First-principles data

crystal  symmetry  case  theory  remark  result  measured
SnMgO₂  P2₁/m, no. 11  ε_biax = -1% in the (001) plane  DFT-PBEsol  -  volume 15.7 Å3/atom  -
calcite-type aluminum orthoborate  R3̄c, no. 167  -  RPBE  -  volume 8.3 Å3/atom  volume = 7.91 Å³/atom (diffraction)
zinc-blende mercury selenide  F4̄3m, no. 216  ε_biax = -1.2% in the (001) plane  DFT-r2SCAN  -  E_strain 0.946 meV/atom; ⟨σ∥⟩ (tension positive) -0.434 GPa  -
2H-AgGaO2  P63/mmc  -  PET-MAD-S 1.6+D3(BJ) (machine-learned potential)  -  lowest zone-center optical phonon frequency (negative if imaginary) 30.97 cm⁻¹  -
Sc₂InAl₃N₆  C2/m, no. 12  -  DFT-PBE  -  calculated bandgap 1.97 eV  -
AuInI₄  C2/m, no. 12  at 2 gigapascals  PBE+D3(BJ)  -  distance from I to its farthest first-shell neighbor 3.049 Å; ΔV/V -8.220 %  -
Cs₂KCoF₅  P4/mbm, no. 127  -  PBE+U  -  magnetic moment per atom 0.33 Bohr magnetons per atom  -
Sr2TiHfO6  P4/mmm  -  MACE-MPA-0 (machine-learned potential)  -  volume 13.2 Å3/atom  -
YInGa₂O₆  R3, no. 146  -  DFT-PBEsol  -  effective mass of electrons 0.27 mₑ  -
InGaAsBi  P3m1, no. 156  lattice parameters set to InGaAsSb values  DFT-PBE  -  mean nearest-neighbor separation 2.643 Å; average nearest-neighbor distance at the 4-coordinate Bi site 2.814 Å  -
ordered Ga₀.₁₂₅Al₀.₈₇₅P  Pm, no. 6  +1% [010] uniaxial strain  DFT-PBEsol  -  effective mass of electrons 0.31 mₑ  -
Au2ZnSnS4  I-42m  -  DFT-PBEsol  -  unit-cell parameter a 5.536 Å; cell parameter along the c axis 11.54 Å; ρ_calc 6.636 g cm⁻³; mean nearest-neighbor separation 2.390 Å  -
barium hydride  Pnma, no. 62  -  GLLB-SC  -  effective mass of electrons 0.62 mₑ  -
LiNbO3-type zinc metastannate  -  -2% [112̄0] uniaxial strain  MACE-MPA-0 (machine-learned potential)  -  volume 11.6 Å3/atom  -
CrAuO₂  R3̄m, no. 166  at 10 gigapascals  DFT (LDA)  -  magnetic moment per atom 0.74 Bohr magnetons per atom  -
InAlO3  P63/mmc  +0.5% biaxial strain in the (0001) plane  DFT-PBEsol  -  static relative permittivity 10.5  -
BaTiO3  Amm2  -  DFT (LDA)  -  volume 12.4 Å3/atom  volume = 12.87 Å³/atom (diffraction)
InGaAlAs₃  P3m1, no. 156  -  DFT-PBE  -  lowest zone-center optical phonon frequency (negative if imaginary) 45.08 cm⁻¹  -
tungsten ditelluride  Pa3̄, no. 205  -  rVV10  -  volume 25.9 Å3/atom  -
LuYCo₄  F4̄3m, no. 216  -1% [110] uniaxial strain  DFT-PBE  -  volume 15.0 Å3/atom  -
Y₃ScHg₄  Im3̄m, no. 229  -  DFT-PBE  -  volume 25.0 Å3/atom  -
TlSe-type thallium indium ditelluride  -  +4.5% shear deformation between [100] and [001]  DFT-PBEsol  -  orientationally averaged effective hole mass (harmonic average) 0.419 mₑ  -
CsNC  Amm2, no. 38  lattice parameters set to CsNO values  PBEsol+D3(BJ)  -  calculated smallest valence-to-conduction band gap at the same k-point 4.407 eV  -
AgSbTeSe  R3m  -  DFT (LDA)  -  Fermi velocity averaged over the Fermi surface 5.283 10⁵ m/s  -
Ta2Nb2CN3  I4/mmm  -  optB88-vdW  doubtful: it includes the strain energy of another functional's geometry  ΔEf -1.07 eV atom⁻¹  -
titanium dioxide  P4₂/nmc, no. 137  lattice parameters set to ZrO₂ values  DFT-PBE  -  mean nearest-neighbor separation 1.963 Å; average nearest-neighbor distance at the 4-coordinate Ti site 1.963 Å  -
Gd2CuO4  I4/mmm  -0.5% uniaxial strain along [110]  DFT-PBEsol  -  volume 12.5 Å3/atom  unstrained Gd2CuO4 (I4/mmm): volume = 12.85 Å³/atom (diffraction)
3C-silver  -  -  LAK  -  volume 19.3 Å3/atom  volume = 16.87 Å³/atom (diffraction)
ordered NbAs₀.₅P₀.₅  Cm, no. 8  +1% [100] uniaxial strain  PET-OMAD-S (machine-learned potential)  -  volume 16.5 Å3/atom  -
AlCu2InO4  P-3m1  -2.4% biaxial strain in the (0001) plane, other dimensions held  PBE+D3(BJ)  without LO-TO splitting  highest phonon wavenumber at q = 0 (without LO–TO splitting) 773 cm⁻¹  -
tellurium dioxide  P4₃2₁2, no. 96  -  DFT-r2SCAN  doubtful: it includes the strain energy of another functional's geometry  ΔE relative to P41212 0.03 meV/atom  -
ordered TaW₁.₅Mo₀.₅N₃  P3m1, no. 156  -  DFT-PBE  -  average DOS within approximately ±0.4 eV of the Fermi level 0.637 states/eV per atom  -